First-principles data

tetragonal Be3P2 (I4_1/acd) by HSE06 -> calculated minimum direct band gap 1.49 eV
orthorhombic ordered Cd0.5Zn0.5S (Pmc2_1) by HSE06 -> calculated minimum direct band gap 2.60 eV, ρ_calc 4.45 g/cm³, decomposition energy ΔEd (compound minus competing phases) 12 meV/atom
TlAgHg2Si2O2F12 (P1) by HSE06 -> calculated minimum direct band gap 1.76 eV, calculated energy gap including spin-orbit interaction 1.60 eV
K4LiSn2N3 (P31m) by r2SCAN -> calculated minimum direct band gap 1.21 eV
BaCaCl4F16 (P422) by r2SCAN+rVV10 -> calculated minimum direct band gap 3.94 eV
monoclinic BeB2C2 (Pm) by r2SCANh -> calculated minimum direct band gap 3.16 eV, ρ_calc 2.30 g/cm³, decomposition energy ΔEd (compound minus competing phases) 30 meV/atom
monoclinic Ag2BiGeO5 (P2_1/c) by r2SCAN+rVV10 -> calculated minimum direct band gap 0.57 eV
rhombohedral Ca3Sc2O6 (R-3c) by HSE06 -> calculated minimum direct band gap 5.18 eV, ρ_calc 3.61 g/cm³, decomposition energy ΔEd (compound minus competing phases) 118 meV/atom
orthorhombic Zr3O5(O2) (Immm) by r2SCAN+rVV10 -> calculated minimum direct band gap 3.35 eV
rhombohedral Ag3Cu2F9 (R-3c) by HSE06 -> calculated minimum direct band gap 1.98 eV
LaNbO3 (Pnma) by r2SCAN -> calculated minimum direct band gap 0.54 eV
monoclinic Cu3(PO4)2 (P2_1/c) by HSE06 -> calculated minimum direct band gap 3.91 eV
Sc3MoN4 (P2/c) by HSE06 -> calculated minimum direct band gap 1.46 eV
tetragonal K4Mg2OsNbO6F6 (I4/mmm) by HSE06 -> calculated minimum direct band gap 2.02 eV
orthorhombic NdCuMnTe3 (Cmcm) by HSE06 (remark: 4f levels left out) -> calculated minimum direct band gap 1.11 eV
tetragonal Sr2MgIrO6 (I4/m) by HSE06 -> calculated minimum direct band gap 1.81 eV, ρ_calc 6.64 g/cm³, decomposition energy ΔEd (compound minus competing phases) -58 meV/atom
tetragonal BaNi2O2 (I4_1/amd) by HSE06 -> calculated minimum direct band gap 2.11 eV
orthorhombic Zn2S3 (Pna2_1) by r2SCAN+rVV10 -> calculated minimum direct band gap 1.94 eV
tetragonal Cu2SiO4 (I4_1/a) by HSE06 -> calculated minimum direct band gap 3.60 eV
triclinic LiAl(CO3)2·10H2O (P-1) by HSE06 -> calculated minimum direct band gap 7.00 eV
cubic Ra2ThMoO6 (Fm-3m) by HSE06 -> calculated minimum direct band gap 1.20 eV, ρ_calc 8.95 g/cm³, decomposition energy ΔEd (compound minus competing phases) 30 meV/atom
hexagonal BaMnRuH6 (P6_3mc) by HSE06 -> calculated minimum direct band gap 3.48 eV
tetragonal CaSnN2 (I-42d) by HSE06 -> calculated minimum direct band gap 2.31 eV [expt.: CaSnN2 (R-3m): band gap 2.3 eV (UV-vis diffuse reflectance)]
triclinic Sc2Ge2NF13 (P-1) by HSE06 -> calculated minimum direct band gap 3.25 eV, calculated energy gap including spin-orbit interaction 3.25 eV
tetragonal Ga2SiS5 (P4_2/m) by r2SCAN+rVV10 -> calculated minimum direct band gap 2.00 eV
MgTa2N4 (Fd-3m) by B3LYP -> calculated minimum direct band gap 1.65 eV, calculated energy gap including spin-orbit interaction 1.62 eV, ρ_calc 8.50 g/cm³, decomposition energy ΔEd (compound minus competing phases) 50 meV/atom
CaCdO2 (P4/mmm) by HSE06 -> calculated minimum direct band gap 2.79 eV, calculated energy gap including spin-orbit interaction 1.79 eV [expt.: Cd0.5Ca0.5O (alloy, Fm-3m): optical gap 2.83 eV]
monoclinic Li4IrO4 (C2/m) by HSE06 -> calculated minimum direct band gap 2.28 eV
TaNF2 (P21/m) by r2SCAN+rVV10 -> calculated minimum direct band gap 2.98 eV
monoclinic Tl4SnS4 (P2/m) by r2SCAN+rVV10 -> calculated minimum direct band gap 1.19 eV [expt.: Tl4SnS4 (P21/c): band gap 1.31 eV]
orthorhombic Y4BiO4I (Cmmm) by r2SCAN -> calculated minimum direct band gap 1.27 eV
orthorhombic Cs2Mn2InAsF6 (C222_1) by r2SCANh -> calculated minimum direct band gap 2.74 eV, ρ_calc 5.19 g/cm³, decomposition energy ΔEd (compound minus competing phases) 115 meV/atom